r2SCAN meta-GGA gives the (211) surface of CoAl<sub>2</sub> (Fd-3m, no. 227) (spin-restricted) a surface energy of 2.04 J/m². r2SCAN meta-GGA predicts that a neutral missing Pb atom in K<sub>2</sub>Pb<sub>2</sub>O<sub>3</sub> (I2<sub>1</sub>3, no. 199) has a change of the net moment by a vacancy of 0.00 μB. r2SCAN meta-GGA gives Bi<sub>7</sub>O<sub>5</sub>F<sub>11</sub> (C2, no. 5) an electronic permittivity by r2SCAN of 3.95. r²SCAN+rVV10 gives the (110) surface of LaRh<sub>4</sub>Bi<sub>12</sub> (Im-3, no. 204) a work function of 4.26 eV. r²SCAN+rVV10 gives In<sub>4</sub>GeSb<sub>2</sub>Te (I-42m, no. 121) an elongation of the equilibrium shape of 1.06, a flatness of the equilibrium shape of 1, a share of the equilibrium shape on its main form of face of 52 %, a mean surface energy of the equilibrium shape of 0.58 J/m², a formation energy of a 5 nm particle of -0.049 eV per atom and a sphericity of the equilibrium shape of 0.94. r²SCAN+rVV10 predicts that the (11-22) surface of Mn5Si3-type Zr<sub>5</sub>Si<sub>3</sub> has a work function of 3.72 eV. r2SCAN meta-GGA gives the (221) surface of Nb3Pd (Pm-3n) a surface energy of 2.51 J/m². r2SCAN meta-GGA predicts that galena (PbS) (Fm-3m, no. 225) has a volume of 26.6 Å³ per atom. Experimentally, it has a volume of 25.91 Å³/atom (150 K, diffraction). r2SCAN meta-GGA gives Hf2Ag (I4/mmm) a shear modulus of 58 GPa and a Young's modulus of 150 GPa. r²SCAN+U predicts that CoPt<sub>3</sub>O<sub>6</sub> (Cmmm, no. 65) has a shear modulus of 81 GPa and a Young's modulus of 217 GPa. r2SCAN meta-GGA predicts that Li<sub>4</sub>AlSbO<sub>6</sub> (C2, no. 5) has a volume of 8.9 Å³ per atom. r2SCAN meta-GGA gives ordered Hf<sub>0.5</sub>Zr<sub>1.5</sub>C (R-3m, no. 166) a volume of 17.1 Å³ per atom. r2SCAN meta-GGA predicts that PtZr<sub>7</sub>O<sub>16</sub> (P1, no. 1) has a formation energy of -3.24 eV per atom. r²SCAN+rVV10 gives SiTe (R-3m) a volume of 25.9 Å³ per atom. r2SCAN meta-GGA predicts that the (11-22) surface of AlB2-type VB<sub>2</sub> has a work function of 4.69 eV. As measured, VB2 (P6/mmm) has a work function of 3.88 eV (probably effective work function, type uncertain, thermionic emission). a search for surface states (r²SCAN+rVV10) gives Tl<sub>2</sub>HgSiSe<sub>4</sub> (I-42m, no. 121) (remark: may differ on a face or cut of like energy) a calculated reach of empty surface states into the gap of 0.00 eV, a calculated reach of filled surface states into the gap of 0.00 eV and a calculated part of the gap that surface states fill of 0.00 eV. HSEsol gives SrMg<sub>8</sub>Hg<sub>16</sub>Cd<sub>7</sub>S<sub>32</sub> (I-42m, no. 121) a formation energy of -0.75 eV per atom. r²SCAN+rVV10 predicts that RuSi4P4 (P1) has a density of 3.72 g/cm³, an energy above competing phases of -85 meV/atom and a cohesive energy of 4.88 eV/atom. r2SCAN meta-GGA predicts that Sc<sub>16</sub>RuMo<sub>7</sub>O<sub>48</sub> (Fmmm, no. 69) has a density of 4.47 g/cm³, an energy above competing phases of 52 meV/atom and a cohesive energy of 6.41 eV/atom. r2SCAN meta-GGA predicts that NdThPd<sub>6</sub> (P4/mmm, no. 123) has a volume of 18.2 Å³ per atom. r2SCAN meta-GGA predicts that KNdO<sub>2</sub> (R-3m, no. 166) has an energy of the cheapest swap of two unlike atoms of 2.04 eV. r2SCAN meta-GGA gives the (100) surface of Ba3Ta4O12 (Im-3m) an adsorption energy of whole CH4 in r2SCAN of -0.23 eV. r2SCAN meta-GGA predicts that Zn<sub>3</sub>V<sub>2</sub>O<sub>8</sub> (Cmce, no. 64) has a static permittivity that screens a point charge of 13.2. r2SCAN meta-GGA gives an interstitial S atom in Co<sub>13</sub>Ir<sub>2</sub> (P-1, no. 2) a volume that one added S atom takes up of 12.7 Å³ and a change of the cell's net moment with one S atom added of -1.61 μB.